Computed values

With PBEsol, we obtain for In₃Rh₂ (P-3m1) a G-modulus of 47 GPa and a Young's modulus of elasticity of 127 GPa.

Calculations on Al₂Ge₃P₈Zn₃ (I-43m) with r²SCAN+rVV10 yield a G-modulus of 51 GPa and a Young's modulus of elasticity of 126 GPa.

With r²SCAN+rVV10, we obtain for BiCs₂Se₃Tl (P2₁3) a G-modulus of 6 GPa and a Young's modulus of elasticity of 15 GPa.

With r²SCAN, we obtain for HLaRuSn (Pnma) a G-modulus of 25 GPa and a Young's modulus of elasticity of 69 GPa.

Calculations on Ge₂S₅Sc₂ (P-3m1) with r²SCAN+rVV10 yield a G-modulus of 26 GPa and a Young's modulus of elasticity of 67 GPa.

With r²SCAN, we obtain for Al2Si34C35O (Pm) a G-modulus of 193 GPa and a Young's modulus of elasticity of 449 GPa.

Calculations on MgO₇S₂ (P-1) with r²SCAN yield a G-modulus of 21 GPa and a Young's modulus of elasticity of 54 GPa.

With r²SCAN, we obtain for B₃GaHfTa (Cmcm) a G-modulus of 162 GPa and a Young's modulus of elasticity of 391 GPa.

Calculations on GaRu₂Zr (P4/mmm) with r²SCAN yield a G-modulus of 87 GPa and a Young's modulus of elasticity of 228 GPa.

Calculations on As₂MgZr (I4₁/amd) with r²SCAN yield a G-modulus of 50 GPa and a Young's modulus of elasticity of 127 GPa.

With r²SCAN+rVV10, we obtain for Cu₃Sn (P6₃/mmc) a G-modulus of 49 GPa and a Young's modulus of elasticity of 131 GPa. Experimentally, Cu3Sn (Pmmn) has a shear modulus of 46.7 GPa (ultrasonic pulse-echo). Experimentally, Cu3Sn (phase not stated) has a Young's modulus of 134 GPa.

With r²SCAN, we obtain for L12 Ir₃Zr (Pm-3m) a G-modulus of 165 GPa and a Young's modulus of elasticity of 416 GPa.